Computed values

monoclinic TaHf2Se4Te2 [C2/m] (under +2.25% shear between [010] and [001]) was studied in r²SCAN+D3(BJ), where its electronic density of states near the Fermi level (within about 0.2 eV) equals 0.338 states/eV per atom, its total energy per atom referenced to zero strain equals 1.297 meV per atom and its shear stress equals 0.712 GPa.

D03 Fe3Si was studied in DFT (PBEsol), where its electronic density of states near the Fermi level (within about 0.2 eV) equals 0.874 states/eV per atom, its average electron speed at the Fermi level equals 2.161 10⁵ m/s, its DOS spin polarization near EF equals 7.19 %, its Voigt–Reuss–Hill shear modulus equals 110.6 GPa, its Hill Young's modulus EH equals 285.7 GPa and its C11 equals 312.7 GPa. Experimentally, it has a shear modulus of 88 GPa (experimental value quoted from Rausch and Kayser), a Young's modulus of 228 GPa (experimental value quoted from Rausch and Kayser) and a C11 of 232 GPa (single crystal, 293 K, ultrasonic).

Within DFT (PBEsol), Ti3VC3N [R3m] is found to have an electronic density of states near the Fermi level (within about 0.2 eV) of 0.335 states/eV per atom, a Voigt–Reuss–Hill shear modulus of 211.4 GPa, a Hill Young's modulus EH of 510.4 GPa, a C11 of 564.5 GPa, a C12 of 137.6 GPa and a C13 of 167.6 GPa.

tetragonal SnCuOS [P4/nmm] was studied in TM, where its electronic density of states near the Fermi level (within about 0.2 eV) equals 0.400 states/eV per atom.

Within HSE06 hybrid DFT, orthorhombic PbTa5 [Cmmm] is found to have an electronic density of states near the Fermi level (within about 0.2 eV) of 0.471 states/eV per atom, a Voigt–Reuss–Hill shear modulus of 77.12 GPa, a Hill Young's modulus EH of 204.0 GPa, a Voigt-Reuss-Hill Poisson ratio ν_VRH of 0.322, a longitudinal wave velocity of the polycrystalline aggregate of 4.236 km s⁻¹ and a vt (polycrystal) of 2.169 km s⁻¹.

Within DFT-LDA, infinite-layer CuSrO2 [P4/mmm] (-3.6% biaxial (100) strain at constant perpendicular cell length) is found to have an electronic density of states near the Fermi level (within about 0.2 eV) of 0.167 states/eV per atom, an average electron speed at the Fermi level of 6.982 10⁵ m/s, a total energy per atom referenced to zero strain of 36.14 meV per atom and a direction-averaged in-plane stress σip (positive for tension) of -13.76 GPa.

Within TM, tetragonal CrNa3O4 [I-42m] is found to have an electronic density of states near the Fermi level (within about 0.2 eV) of 0.404 states/eV per atom, a DOS spin polarization near EF of 100 % and a largest on-site spin moment of 0.898 μB.

Within HSE06 hybrid DFT, tetragonal Nb2N [I41/amd] (constrained to the Mo2N lattice) is found to have an electronic density of states near the Fermi level (within about 0.2 eV) of 0.303 states/eV per atom.

Ni5AgSe [P4/mmm] (on the lattice of Pd5AgSe) was studied in HISS, where its electronic density of states near the Fermi level (within about 0.2 eV) equals 0.725 states/eV per atom.

Within vdW-DF3-opt1, orthorhombic Sn2AuSr [Cmcm] (uniaxial strain ε = -1% along [100]) is found to have an electronic density of states near the Fermi level (within about 0.2 eV) of 0.366 states/eV per atom.

Ta3W2Mo3 [Pmmm] (+2% biaxial strain in the (001) plane) was studied in DFT-LDA, where its electronic density of states near the Fermi level (within about 0.2 eV) equals 0.528 states/eV per atom.

Within WC, trigonal Bi2Al2Au5Co [P3m1] (constrained to the CoAu5In2Bi2 lattice) (remark: doubtful) is found to have an electronic density of states near the Fermi level (within about 0.2 eV) of 0.476 states/eV per atom.

Within PBEsol+SOC, trigonal NiPt2Co3 [P3m1] is found to have an electronic density of states near the Fermi level (within about 0.2 eV) of 1.077 states/eV per atom, a largest on-site spin moment of 1.884 μB and a maximum on-site orbital magnetic moment (absolute value) of 0.091 μB.

cubic W [Pm-3n] (uniaxial strain ε = +2% along [111]) was studied in DFT (PBEsol) (remark: doubtful: the average over energy may be far from the value at the Fermi level itself, and can even change the other way), where its electronic density of states near the Fermi level (within about 0.2 eV) equals 0.370 states/eV per atom.

monoclinic VNb2SiGe5 [C2] was studied in r2SCAN meta-GGA, where its electronic density of states near the Fermi level (within about 0.2 eV) equals 0.428 states/eV per atom, its Voigt–Reuss–Hill shear modulus equals 119.9 GPa, its Hill Young's modulus EH equals 286.3 GPa, its Voigt-Reuss-Hill Poisson ratio ν_VRH equals 0.194, its longitudinal wave velocity of the polycrystalline aggregate equals 6.470 km s⁻¹ and its vt (polycrystal) equals 3.985 km s⁻¹.

orthorhombic Pt7Ni2 [Fmmm] was studied in r2SCAN meta-GGA, where its electronic density of states near the Fermi level (within about 0.2 eV) equals 1.032 states/eV per atom, its DOS spin polarization near EF equals -38.24 % and its largest on-site spin moment equals 1.091 μB.